Relaxed structures from a DFT study of Pd on Mg's site in MgAl2O4 (Fd-3m)

They can include metastable forms and reference structures, such as a clean host or a free molecule. Learned potentials proposed many of the starting structures, and made any amorphous part.

A periodic cell (Al24Mg11O48Pd, atomic moments summing to 1.9 μB), relaxed in r2SCAN with forces of up to 0.16 eV/Å left:
84
Lattice="-8.0847 -4.0424 4.0424 -4.0424 4.0424 8.0847 -4.0424 8.0847 -4.0424" pbc="T T T"
Al -4.044 6.052 -2.022
O -5.964 6.167 -1.905
O -9.941 3.892 -0.155
O -4.153 6.176 -0.106
O -5.958 7.977 -0.104
Al -2.077 2.022 -0.036
Al -8.056 4.042 0.001
Al -6.058 6.067 0.001
O -3.958 1.899 0.105
O -6.159 4.153 0.111
O -7.964 5.954 0.125
Mg -7.066 1.007 1.002
Pd -11.112 5.143 1.009
Mg -7.065 9.104 1.009
O -3.948 0.096 1.91
O -10.216 1.921 1.906
O -2.145 1.901 1.893
O -7.949 4.154 1.917
O -6.149 5.95 1.915
Al -2.048 -0.007 2.017
Al -4.051 2.008 2.019
Al -6.053 4.031 2.021
Al -10.08 8.1 2.039
O -8.206 -0.1 2.105
O -5.954 2.118 2.131
O -4.151 3.917 2.125
Al -8.027 6.074 2.053
O -8.161 7.998 2.145
O -12.29 3.891 2.165
O -9.859 6.214 2.25
Mg -5.06 -1.033 3.038
Mg -9.103 3.049 3.017
Mg -5.05 7.082 3.034
O -8.327 -1.885 3.809
O -10.025 -0.096 3.916
O -4.154 2.115 3.926
O -5.949 3.917 3.929
Al -8.108 0.01 4.019
Al -6.065 2.009 4.039
Al -4.042 4.024 4.031
O -8.144 6.196 3.976
O -9.978 7.993 3.953
Al -8.07 8.097 4.05
O -7.978 1.91 4.147
Al -12.126 4.045 4.06
O -11.998 5.954 4.147
Al -10.067 6.073 4.088
O -6.162 8.207 4.147
O -6.184 0.085 4.16
O -10.209 4.155 4.163
O -7.966 10.008 4.154
Mg -7.075 5.021 5.05
Mg -11.127 1.01 5.054
Mg -11.115 9.099 5.051
O -7.964 0.085 5.938
O -3.934 4.147 5.932
O -6.17 1.913 5.954
O -12.013 4.153 5.959
O -10.207 5.949 5.969
O -7.977 8.207 5.957
Al -8.086 2.009 6.059
Al -10.105 4.03 6.065
Al -12.118 6.067 6.061
O -5.999 6.19 6.125
Al -6.072 8.093 6.052
O -9.997 2.117 6.168
O -8.2 3.917 6.171
O -14.025 6.173 6.164
O -12.223 7.975 6.165
Mg -9.092 -1.032 7.058
Mg -5.041 3.049 7.085
Mg -9.09 7.081 7.068
O -8.202 2.115 7.969
O -10.001 3.916 7.971
O -12.219 6.17 7.968
Al -10.107 2.007 8.074
Al -8.097 4.024 8.08
Al -14.138 6.052 8.082
O -10.213 0.096 8.177
O -12.018 1.898 8.169
O -6.201 4.146 8.186
O -10.229 1.902 9.988
Al -10.1 -0.005 10.078
Al -12.161 2.021 10.052

A periodic cell (Al24Mg11O48Pd, charge +2, atomic moments summing to 1.9 μB), relaxed in r2SCAN with forces of up to 0.14 eV/Å left:
84
Lattice="-8.0847 -4.0424 4.0424 -4.0424 4.0424 8.0847 -4.0424 8.0847 -4.0424" pbc="T T T"
Al -4.029 6.021 -2.027
O -5.921 6.196 -1.927
O -9.972 3.981 -0.125
O -4.124 6.206 -0.138
O -5.934 7.991 -0.12
Al -2.109 1.997 -0.011
Al -8.018 4.065 0.001
Al -6.039 6.08 -0.009
O -3.963 1.894 0.11
O -6.144 4.174 0.099
O -7.955 5.967 0.112
Mg -7.077 1.005 1.011
Pd -11.115 5.156 1.005
Mg -7.074 9.102 1.011
O -3.952 0.101 1.909
O -10.212 1.911 1.909
O -2.139 1.902 1.894
O -7.952 4.163 1.903
O -6.132 5.96 1.897
Al -2.082 0.009 2.014
Al -4.061 2.011 2.02
Al -6.04 4.035 2.017
Al -7.993 6.057 2.025
O -8.189 -0.143 2.146
O -5.963 2.125 2.128
O -4.146 3.916 2.112
O -12.249 3.985 2.147
O -8.208 7.953 2.123
O -9.93 6.098 2.193
Mg -5.058 -1.022 3.023
Mg -9.092 3.056 3.029
Mg -5.038 7.071 3.032
O -8.263 -1.998 3.862
O -9.979 -0.143 3.933
O -4.158 2.115 3.926
O -5.947 3.933 3.92
O -8.191 6.169 3.93
O -9.998 7.953 3.914
Al -8.09 0.061 4.034
Al -6.063 2.031 4.031
Al -4.041 4.023 4.017
Al -8.08 8.072 4.041
O -7.977 1.923 4.147
Al -12.12 4.066 4.103
Al -10.096 6.057 4.129
O -6.19 0.076 4.162
O -10.219 4.163 4.169
O -12.009 5.968 4.167
O -6.17 8.177 4.154
O -7.967 9.997 4.154
Mg -11.113 1.005 5.045
Mg -11.11 9.103 5.048
Mg -7.074 5.028 5.05
O -7.961 0.076 5.933
O -6.177 1.922 5.946
O -3.927 4.141 5.935
O -12.023 4.173 5.977
O -10.224 5.959 5.99
O -7.97 8.179 5.951
Al -6.06 0.062 6.062
Al -8.092 2.03 6.061
Al -10.107 4.034 6.082
Al -12.129 6.079 6.083
Al -6.061 8.065 6.062
O -9.995 2.124 6.159
O -8.203 3.932 6.177
O -14.047 6.196 6.2
O -5.954 6.16 6.17
O -12.241 7.99 6.188
Mg -9.102 -1.023 7.062
Mg -5.054 3.042 7.071
Mg -9.09 7.071 7.083
O -8.198 2.116 7.966
O -10.011 3.916 7.978
O -12.258 6.205 7.998
Al -10.105 2.01 8.063
Al -8.108 4.024 8.083
Al -14.149 6.021 8.092
O -10.214 0.1 8.171
O -12.014 1.893 8.161
O -6.191 4.141 8.194
Al -10.107 0.009 10.042
O -10.23 1.902 9.987
Al -12.135 1.996 10.015

A periodic cell (Al24Mg11O48Pd, charge +4), relaxed in r2SCAN:
84
Lattice="-8.0847 -4.0424 4.0424 -4.0424 4.0424 8.0847 -4.0424 8.0847 -4.0424" pbc="T T T"
Al -4.028 5.938 -2.031
O -5.907 6.192 -1.937
O -4.116 6.204 -0.154
O -9.994 3.925 -0.068
O -5.91 7.989 -0.146
Al -2.121 1.999 0.012
Al -7.978 4.059 0.004
Al -6.036 6.073 -0.016
O -3.951 1.896 0.125
O -6.131 4.176 0.093
O -7.96 5.963 0.094
Mg -7.067 1.01 1.034
Pd -11.138 5.04 0.982
Mg -7.081 9.099 0.994
O -3.955 0.112 1.912
O -10.212 1.872 1.91
O -2.116 1.893 1.903
O -7.966 4.176 1.888
O -6.131 5.969 1.88
Al -2.119 0.003 2.01
Al -4.06 2.026 2.028
Al -6.027 4.046 2.02
Al -7.981 6.058 1.995
O -5.961 2.151 2.13
O -12.194 3.928 2.126
O -4.136 3.93 2.11
O -10.044 6.143 2.081
O -8.238 7.935 2.101
O -8.18 -0.153 2.167
Mg -5.069 -0.994 3.025
Mg -9.096 3.055 3.026
Mg -5.023 7.045 3.029
O -9.958 -0.154 3.943
O -4.153 2.139 3.929
O -5.938 3.965 3.917
O -8.244 6.141 3.879
O -10.021 7.935 3.887
O -8.167 -1.906 3.963
Al -8.075 0.128 4.049
Al -6.059 2.067 4.031
Al -4.037 4.037 4.014
Al -8.095 8.038 4.027
O -7.974 1.966 4.148
Al -12.119 4.059 4.144
Al -10.129 6.057 4.141
O -6.187 0.129 4.153
O -10.235 4.175 4.156
O -12.029 5.963 4.162
O -6.178 8.119 4.155
O -7.97 9.96 4.153
Mg -7.076 5.044 5.048
Mg -11.129 9.1 5.041
Mg -11.091 1.01 5.056
O -7.972 0.128 5.937
O -6.182 1.959 5.942
O -7.969 8.12 5.943
Al -6.085 0.12 6.039
O -12.029 4.176 5.991
O -3.911 4.153 5.969
O -10.244 5.968 5.992
Al -8.094 2.066 6.063
Al -10.103 4.046 6.097
Al -12.14 6.071 6.086
Al -6.053 8.031 6.07
O -9.995 2.15 6.162
O -8.206 3.964 6.186
O -5.91 6.131 6.214
O -14.06 6.192 6.215
O -12.268 7.989 6.213
Mg -9.099 -0.994 7.055
Mg -5.057 3.031 7.067
Mg -9.094 7.045 7.099
O -8.196 2.139 7.97
O -10.014 3.93 7.988
O -12.275 6.203 8.008
Al -10.096 2.026 8.063
Al -8.11 4.037 8.087
Al -14.153 5.937 8.093
O -10.212 0.113 8.17
O -11.998 1.895 8.173
O -6.157 4.153 8.211
Al -10.112 0.002 10.005
O -10.222 1.893 10.011
Al -12.113 2 10.004

A periodic cell (Al24Mg11O48Pd, charge -2), relaxed in r2SCAN with forces of up to 0.34 eV/Å left:
84
Lattice="-8.0847 -4.0424 4.0424 -4.0424 4.0424 8.0847 -4.0424 8.0847 -4.0424" pbc="T T T"
Al -4.051 5.982 -1.972
Al -6.049 8.066 -2.009
O -5.981 6.122 -1.884
O -9.941 3.869 -0.189
O -5.982 7.94 -0.067
Al -1.9 1.972 0.039
Al -8.124 4.037 -0.01
Al -6.091 6.038 0.016
O -4.195 6.066 -0.01
O -3.958 1.901 0.114
O -6.205 4.125 0.116
O -7.988 5.943 0.111
Mg -7.042 1.045 0.963
Pd -11.769 5.072 0.986
Mg -7.093 9.103 0.991
O -3.995 0.075 1.938
O -10.227 1.873 1.921
O -7.982 4.145 1.911
O -6.205 5.942 1.926
O -8.218 -0.012 2.006
O -2.252 1.903 1.96
Al -4.083 1.994 2.015
Al -6.086 4.045 2.022
Al -8.121 6.06 2.022
Al -10.094 8.092 2.024
O -5.969 2.143 2.134
O -4.181 3.924 2.123
O -8.174 7.996 2.141
O -9.935 6.243 2.19
O -12.25 3.706 2.35
Mg -9.155 3.067 2.987
Mg -5.077 7.067 3.022
Mg -5.135 -1.061 3.073
O -8.059 -1.646 3.657
O -9.972 -0.117 3.929
O -4.168 2.143 3.932
O -5.95 3.955 3.929
Al -8.053 0.101 3.98
Al -4.013 4.025 4.009
Al -10.114 6.055 4.021
O -8.179 6.173 3.96
O -9.991 7.99 3.957
Al -8.086 8.076 4.041
O -7.968 1.979 4.134
Al -6.047 2.065 4.069
Al -12.135 3.984 4.113
O -6.185 8.181 4.142
O -6.141 0.194 4.152
O -10.215 4.136 4.186
O -12.016 5.917 4.183
O -7.98 9.957 4.179
Mg -11.13 9.106 5.035
Mg -11.09 0.953 5.082
Mg -7.07 5.049 5.069
O -7.953 0.173 5.926
O -3.907 4.163 5.884
O -6.141 1.975 5.981
O -12.012 4.13 5.981
O -10.213 5.943 5.96
Al -14.132 8.068 6.045
O -7.969 8.151 5.971
Al -8.053 2.05 6.061
O -9.981 2.128 6.149
Al -10.096 4.04 6.06
O -14.036 6.139 6.144
Al -12.128 6.061 6.057
O -12.215 7.958 6.134
Al -6.051 8.07 6.051
O -8.204 3.941 6.171
O -5.927 6.162 6.159
Mg -8.995 -1.12 6.952
Mg -9.107 7.064 7.085
Mg -4.961 3.142 7.169
O -12.223 6.154 7.946
Al -10.075 1.978 8.034
O -8.2 2.125 7.951
O -10 3.92 7.956
O -10.179 0.066 8.12
O -11.994 1.903 8.126
Al -8.117 4.04 8.105
Al -14.16 6.078 8.084
O -6.289 4.097 8.201
O -10.178 1.896 9.903
Al -12.088 2.063 10

A periodic cell (Al24Mg11O48Pd, charge -1, atomic moments summing to 1 μB), relaxed in r2SCAN with forces of up to 0.25 eV/Å left:
84
Lattice="-8.0847 -4.0424 4.0424 -4.0424 4.0424 8.0847 -4.0424 8.0847 -4.0424" pbc="T T T"
Al -4.062 5.996 -1.981
Al -6.07 8.049 -1.984
O -5.989 6.129 -1.882
O -9.948 3.857 -0.198
O -5.988 7.941 -0.064
Al -2.01 2.042 -0.029
Al -8.113 4.028 -0.008
Al -6.089 6.034 0.022
O -4.194 6.088 -0.027
O -3.928 1.905 0.109
O -6.194 4.124 0.117
O -7.99 5.937 0.116
Mg -7.05 1.032 0.975
Pd -11.441 5.055 1.02
Mg -7.091 9.09 1.008
O -3.943 0.091 1.924
O -10.24 1.889 1.906
O -2.13 1.893 1.901
O -7.983 4.14 1.91
O -6.196 5.934 1.929
O -8.217 -0.042 2.039
Al -4.038 2.008 2.019
Al -6.077 4.033 2.017
Al -8.113 6.055 2.025
O -5.945 2.128 2.124
O -4.152 3.915 2.125
O -8.192 7.988 2.136
O -9.95 6.243 2.199
O -12.285 3.746 2.318
Mg -9.153 3.058 2.99
Mg -5.077 7.068 3.027
Mg -5.097 -1.046 3.057
O -8.222 -1.73 3.74
O -10.015 -0.08 3.905
O -4.146 2.129 3.922
O -5.945 3.934 3.922
O -8.191 6.175 3.95
Al -8.088 0.071 3.985
Al -6.053 2.037 4.04
Al -4.025 4.033 4.02
Al -10.115 6.058 4.039
O -10.003 7.99 3.951
Al -8.1 8.082 4.038
O -6.174 0.151 4.137
O -7.977 1.958 4.129
Al -12.14 3.987 4.111
O -6.195 8.19 4.132
O -10.22 4.135 4.185
O -12.02 5.919 4.172
O -7.994 9.978 4.167
Mg -7.077 5.042 5.036
Mg -11.126 9.092 5.05
Mg -11.098 0.989 5.085
O -7.974 0.146 5.924
O -3.925 4.166 5.91
O -6.157 1.94 5.953
O -12.012 4.131 5.984
O -10.214 5.944 5.962
Al -14.14 8.07 6.045
Al -6.069 8.088 6.033
O -7.987 8.167 5.957
Al -6.064 0.003 6.062
Al -8.066 2.038 6.053
Al -10.093 4.044 6.07
O -14.039 6.143 6.142
Al -12.132 6.054 6.061
O -5.969 6.184 6.125
O -12.224 7.956 6.143
O -9.976 2.135 6.168
O -8.179 3.939 6.178
Mg -9.031 -1.057 7.028
Mg -5.006 3.07 7.097
Mg -9.104 7.065 7.082
O -8.176 2.135 7.964
O -9.974 3.931 7.97
O -12.23 6.151 7.953
O -12.001 1.908 8.147
Al -10.081 2.008 8.061
Al -8.07 4.037 8.091
Al -14.165 6.065 8.073
O -10.191 0.092 8.152
O -6.164 4.16 8.21
O -10.207 1.91 9.944
Al -12.122 2.059 10.029

A periodic cell (Al24Mg11O48Pd, charge +1, atomic moments summing to 2.8 μB), relaxed in r2SCAN with forces of up to 0.11 eV/Å left:
84
Lattice="-8.0847 -4.0424 4.0424 -4.0424 4.0424 8.0847 -4.0424 8.0847 -4.0424" pbc="T T T"
Al -4.046 6.011 -2.017
O -5.952 6.168 -1.912
O -9.953 3.891 -0.152
O -4.148 6.171 -0.113
O -5.953 7.971 -0.11
Al -2.065 2.022 -0.006
Al -8.034 4.037 -0.009
Al -6.058 6.062 -0.003
O -3.942 1.904 0.112
O -6.158 4.153 0.107
O -7.975 5.948 0.109
Mg -7.067 1.008 1.009
Pd -11.117 5.049 1.006
Mg -7.075 9.096 1.005
O -3.947 0.106 1.911
O -10.22 1.911 1.903
O -2.129 1.9 1.904
O -7.976 4.16 1.901
O -6.158 5.952 1.905
Al -2.07 -0.008 2.025
Al -4.05 2.021 2.023
Al -6.053 4.039 2.021
Al -8.037 6.068 2.021
O -8.194 -0.111 2.125
O -5.956 2.133 2.129
O -4.148 3.928 2.124
O -8.193 7.975 2.129
O -12.275 3.891 2.169
O -9.959 6.214 2.163
Mg -5.063 -1.014 3.033
Mg -9.097 3.039 3.026
Mg -5.045 7.066 3.029
O -8.228 -1.875 3.894
O -9.997 -0.111 3.928
O -4.151 2.13 3.929
O -5.949 3.939 3.926
O -8.194 6.171 3.928
O -9.993 7.975 3.93
Al -8.09 0.05 4.033
Al -6.06 2.035 4.035
Al -4.041 4.036 4.029
Al -8.083 8.077 4.039
Al -12.131 4.037 4.088
O -10.222 4.16 4.148
O -12.013 5.949 4.148
Al -10.101 6.068 4.085
O -6.18 0.113 4.155
O -7.973 1.929 4.15
O -6.172 8.175 4.15
O -7.967 9.996 4.155
Mg -7.073 5.046 5.05
Mg -11.118 9.096 5.047
Mg -11.113 1.008 5.056
O -7.967 0.113 5.942
O -6.174 1.93 5.949
O -12.016 4.153 5.964
O -3.921 4.154 5.951
O -10.217 5.953 5.964
O -7.972 8.175 5.95
Al -6.058 0.054 6.064
Al -8.087 2.035 6.063
Al -10.102 4.039 6.07
Al -12.125 6.061 6.065
Al -6.06 8.075 6.062
O -9.994 2.133 6.167
O -8.196 3.939 6.174
O -14.035 6.168 6.17
O -5.951 6.168 6.171
O -12.232 7.971 6.17
Mg -9.09 -1.014 7.059
Mg -5.049 3.04 7.074
Mg -9.093 7.066 7.077
O -8.193 2.13 7.972
O -9.998 3.928 7.974
O -12.235 6.171 7.974
Al -10.1 2.021 8.073
Al -8.093 4.036 8.082
Al -14.139 6.011 8.076
O -10.211 0.106 8.176
O -12.01 1.904 8.18
O -6.172 4.154 8.201
O -10.219 1.9 9.993
Al -10.097 -0.008 10.053
Al -12.128 2.022 10.058

A periodic cell (Al24Mg11O48Pd, charge +3, atomic moments summing to 0.9 μB), relaxed in r2SCAN with forces of up to 0.13 eV/Å left:
84
Lattice="-8.0847 -4.0424 4.0424 -4.0424 4.0424 8.0847 -4.0424 8.0847 -4.0424" pbc="T T T"
Al -4.027 5.976 -2.038
O -5.913 6.195 -1.938
O -4.115 6.215 -0.158
O -5.907 7.999 -0.151
O -9.999 3.952 -0.05
Al -2.13 1.994 -0.011
Al -7.992 4.065 0.017
Al -6.032 6.077 -0.018
O -3.967 1.888 0.112
O -6.133 4.175 0.095
O -7.951 5.967 0.108
Mg -7.074 1.002 1.024
Pd -11.118 5.141 0.999
Mg -7.069 9.101 1.002
O -3.956 0.099 1.907
O -10.211 1.888 1.913
O -2.131 1.889 1.89
O -7.942 4.169 1.904
O -6.122 5.969 1.884
Al -2.104 0.002 1.992
Al -4.062 2.01 2.019
Al -6.027 4.036 2.018
Al -7.973 6.06 2.021
O -5.961 2.13 2.131
O -4.14 3.915 2.112
O -12.219 3.955 2.077
O -8.209 7.948 2.116
O -8.187 -0.156 2.155
O -9.923 6.097 2.159
Mg -5.059 -1.014 3.018
Mg -9.091 3.053 3.026
Mg -5.027 7.059 3.034
O -8.274 -2.002 3.89
O -9.976 -0.151 3.935
O -4.157 2.116 3.924
O -5.941 3.939 3.918
O -8.2 6.159 3.92
O -10.005 7.941 3.904
Al -8.094 0.091 4.033
Al -6.063 2.039 4.029
Al -4.041 4.022 4.016
Al -8.08 8.055 4.037
O -7.978 1.933 4.149
Al -12.112 4.062 4.122
Al -10.096 6.059 4.142
O -6.196 0.071 4.164
O -10.225 4.171 4.159
O -12.012 5.963 4.157
O -6.168 8.151 4.153
O -7.967 9.974 4.151
Mg -11.111 1.005 5.044
Mg -7.076 5.021 5.05
Mg -11.123 9.095 5.045
O -7.96 0.069 5.926
O -6.181 1.931 5.942
O -3.927 4.14 5.949
O -7.97 8.152 5.949
O -12.029 4.177 5.981
O -10.238 5.964 5.992
Al -6.062 0.091 6.058
Al -8.096 2.037 6.063
Al -10.11 4.032 6.088
Al -12.137 6.076 6.088
Al -6.06 8.045 6.064
O -9.998 2.127 6.159
O -8.213 3.936 6.178
O -5.948 6.146 6.177
O -14.056 6.203 6.216
O -12.269 7.997 6.217
Mg -9.113 -1.014 7.059
Mg -5.059 3.032 7.071
Mg -9.092 7.057 7.087
O -8.206 2.114 7.967
O -10.02 3.914 7.98
O -12.267 6.211 8.008
Al -10.107 2.011 8.063
Al -8.117 4.021 8.081
Al -14.151 5.975 8.101
O -10.215 0.1 8.173
O -12.009 1.888 8.166
O -6.196 4.138 8.19
Al -10.122 0.004 10.022
O -10.237 1.888 10.01
Al -12.138 1.993 10.005

A periodic cell (Al24Mg11O48Pd, charge -1, atomic moments summing to 1 μB), relaxed in r2SCAN with forces of up to 0.23 eV/Å left:
84
Lattice="-8.0847 -4.0424 4.0424 -4.0424 4.0424 8.0847 -4.0424 8.0847 -4.0424" pbc="T T T"
Al -4.048 6.05 -2.045
O -5.986 6.133 -1.918
O -9.832 3.805 -0.194
O -4.156 6.153 -0.112
O -5.972 7.964 -0.11
Al -2.048 2.054 -0.017
Al -8.024 4.017 -0.028
Al -6.05 6.061 -0.02
O -3.949 1.919 0.102
O -6.135 4.143 0.101
O -7.938 5.942 0.097
Pd -11.083 5.069 0.937
Mg -7.031 1.01 1.002
Mg -7.052 9.118 0.979
O -3.959 0.102 1.911
O -10.206 1.904 1.878
O -2.155 1.912 1.9
O -7.929 4.159 1.894
O -6.138 5.958 1.899
Al -2.046 -0.02 2.013
Al -4.041 2.023 2.018
Al -6.04 4.055 2.011
Al -8.039 6.089 2.003
O -8.192 -0.071 2.091
O -5.938 2.148 2.124
O -4.136 3.941 2.126
O -8.132 8.028 2.12
O -12.353 3.821 2.164
O -9.858 6.307 2.16
Mg -9.114 3.069 2.96
Mg -5.025 7.087 3.01
Mg -5.078 -1.044 3.074
O -8.32 -1.76 3.86
O -10.041 -0.051 3.9
O -4.141 2.149 3.923
O -5.93 3.95 3.923
O -8.147 6.193 3.927
O -9.964 8.012 3.926
Al -8.103 0.058 4.017
Al -6.052 2.05 4.033
Al -12.125 4.035 4.001
Al -4.016 4.051 4.033
Al -10.074 6.081 4.002
Al -8.058 8.099 4.016
O -6.169 0.161 4.137
O -7.973 1.962 4.129
O -10.203 4.16 4.119
O -11.988 5.949 4.112
O -6.145 8.193 4.129
O -7.945 9.993 4.128
Mg -7.062 5.054 5.034
Mg -11.113 9.1 5.013
Mg -11.12 1.031 5.054
O -7.957 0.158 5.933
O -6.152 1.96 5.947
O -11.992 4.144 5.916
O -3.899 4.167 5.94
O -10.184 5.951 5.915
O -7.968 8.196 5.925
Al -8.07 2.047 6.047
Al -10.092 4.048 6.028
Al -12.093 6.056 6.022
Al -14.101 8.071 6.043
Al -6.024 0.048 6.05
O -13.992 6.15 6.121
O -5.971 6.194 6.138
O -12.179 7.957 6.12
O -9.985 2.143 6.155
O -8.187 3.947 6.155
Mg -9.048 -1.032 7.008
Mg -9.084 7.08 7.039
Mg -5.007 3.079 7.1
O -9.984 3.935 7.95
O -12.155 6.124 7.925
O -8.187 2.145 7.954
Al -10.088 2.023 8.065
Al -8.086 4.049 8.074
Al -14.1 6.038 8.051
O -10.184 0.105 8.161
O -11.996 1.918 8.175
O -6.196 4.166 8.181
O -10.2 1.909 9.972
Al -12.123 2.044 10.098
Al -14.145 4.057 10.083

A periodic cell (Al24Mg11O48Pd, charge -2), relaxed in r2SCAN with forces of up to 0.27 eV/Å left:
84
Lattice="-8.0847 -4.0424 4.0424 -4.0424 4.0424 8.0847 -4.0424 8.0847 -4.0424" pbc="T T T"
Al -4.063 6.035 -1.976
O -6.004 6.105 -1.858
Al -6.184 8.018 -1.947
O -9.955 3.882 -0.181
O -4.174 6.124 -0.054
Al -8.133 4.05 -0.001
Al -6.105 6.043 0.03
O -6.01 7.932 -0.043
O -3.97 1.899 0.135
Al -1.999 1.911 0.122
O -6.204 4.14 0.123
O -8.006 5.951 0.123
Mg -7.034 1.059 0.971
Mg -7.119 9.12 0.995
O -7.981 4.162 1.922
O -6.196 5.955 1.929
O -8.217 0.021 2.022
O -4.084 0.055 1.974
O -2.299 1.842 2.026
O -10.236 1.902 1.956
Al -6.084 4.064 2.028
Al -8.119 6.077 2.035
Al -10.059 -0.004 2.055
Al -4.121 1.99 2.055
O -4.177 3.945 2.105
Al -10.055 8.149 2.06
O -5.983 2.174 2.154
O -12.368 3.816 2.25
O -9.938 6.27 2.195
O -8.148 8.011 2.19
Mg -9.126 3.076 3.009
Mg -5.071 7.092 3.023
Mg -5.318 -1.121 3.156
O -7.424 -1.529 3.569
O -4.162 2.198 3.947
O -5.937 4.002 3.936
O -9.873 -0.189 3.995
Al -7.962 0.107 4.009
Al -3.993 4.055 4.001
Al -10.113 6.078 4.02
O -8.167 6.18 3.986
O -9.975 8.011 3.987
Al -6.025 2.13 4.116
Al -12.157 4.027 4.065
Al -8.071 8.084 4.077
O -6.029 0.324 4.237
O -7.948 2 4.154
O -10.235 4.159 4.152
O -12.026 5.942 4.16
O -6.172 8.183 4.186
O -7.975 9.977 4.205
Pd -7.814 -2.875 4.905
Mg -11.078 0.959 5.039
Mg -11.16 9.12 5.036
Mg -7.028 5.088 5.115
O -7.909 0.196 5.943
O -3.873 4.176 5.887
O -6.129 2.053 6.031
O -12.021 4.145 5.954
Al -10.106 4.053 6.039
O -10.223 5.953 5.951
Al -14.112 8.062 6.019
O -7.936 8.16 6.014
O -9.979 2.144 6.111
Al -8.033 2.078 6.061
Al -12.135 6.061 6.052
O -12.209 7.944 6.141
O -8.209 3.974 6.17
O -14.037 6.139 6.153
O -5.828 6.137 6.267
Mg -9.006 -1.111 6.905
Mg -9.12 7.069 7.088
Mg -4.951 3.198 7.202
O -8.201 2.132 7.92
O -10.022 3.929 7.935
Al -10.065 1.966 7.985
O -12.228 6.163 7.956
O -10.178 0.055 8.061
O -11.986 1.921 8.127
Al -8.159 4.022 8.126
Al -14.153 6.088 8.099
O -6.335 4.046 8.276
O -10.078 1.844 9.793
Al -12.005 2.067 10.02

A periodic cell (Al24Mg11O48Pd, charge -1, atomic moments summing to 1 μB), relaxed in r2SCAN with forces of up to 0.29 eV/Å left:
84
Lattice="-8.0847 -4.0424 4.0424 -4.0424 4.0424 8.0847 -4.0424 8.0847 -4.0424" pbc="T T T"
Al -4.053 6.078 -2.013
O -5.984 6.155 -1.893
O -9.872 3.868 -0.238
O -4.166 6.157 -0.081
O -5.995 7.96 -0.066
Al -2.066 2.025 -0.03
Al -8.06 4.035 -0.018
Al -6.067 6.062 0.011
O -3.963 1.899 0.103
O -6.159 4.146 0.114
O -7.96 5.947 0.128
Mg -7.058 1.003 1
Pd -11.153 5.12 1.031
Mg -7.082 9.11 1.012
O -3.968 0.087 1.919
O -10.221 1.93 1.902
O -2.172 1.901 1.9
O -7.949 4.15 1.915
O -6.155 5.944 1.928
Al -2.059 -0.013 2.044
Al -4.058 2.005 2.019
Al -6.063 4.032 2.021
Al -10.082 8.089 2.043
O -8.206 -0.089 2.095
O -5.955 2.12 2.13
O -4.159 3.918 2.125
Al -8.047 6.072 2.052
O -12.36 3.877 2.24
O -8.159 8.007 2.15
O -9.851 6.245 2.27
Mg -9.116 3.061 3.004
Mg -5.058 7.087 3.036
Mg -5.086 -1.062 3.063
O -8.339 -1.854 3.791
O -10.034 -0.084 3.915
O -4.16 2.119 3.923
O -5.949 3.919 3.928
Al -8.105 -0.001 4.023
Al -6.067 2.013 4.044
Al -4.032 4.023 4.027
O -8.137 6.202 3.984
O -9.97 8.008 3.965
O -7.979 1.922 4.141
Al -12.141 4.039 4.064
Al -10.071 6.073 4.075
Al -8.07 8.108 4.051
O -6.162 8.218 4.147
O -6.182 0.105 4.159
O -10.208 4.148 4.17
O -11.993 5.944 4.169
O -7.964 10.016 4.158
Mg -7.073 5.023 5.048
Mg -11.11 9.109 5.039
Mg -11.125 1.008 5.063
O -7.965 0.117 5.942
O -3.925 4.145 5.913
O -6.16 1.927 5.959
O -12.006 4.141 5.963
O -10.191 5.939 5.965
Al -14.117 8.068 6.027
O -7.977 8.217 5.959
Al -8.077 2.014 6.055
Al -10.101 4.03 6.06
O -14.011 6.149 6.138
Al -12.109 6.061 6.058
O -6.004 6.195 6.118
O -12.181 7.958 6.128
O -9.992 2.121 6.167
O -8.194 3.918 6.171
Mg -9.045 -1.076 7.023
Mg -5.02 3.077 7.102
Mg -9.09 7.087 7.062
O -8.198 2.121 7.964
O -9.997 3.914 7.966
O -12.194 6.15 7.956
Al -10.101 1.999 8.067
Al -8.098 4.025 8.085
Al -14.131 6.082 8.069
O -10.196 0.082 8.153
O -12.015 1.897 8.162
O -6.211 4.147 8.196
O -10.221 1.9 9.961
Al -12.152 2.02 10.062
Al -14.157 4.063 10.093
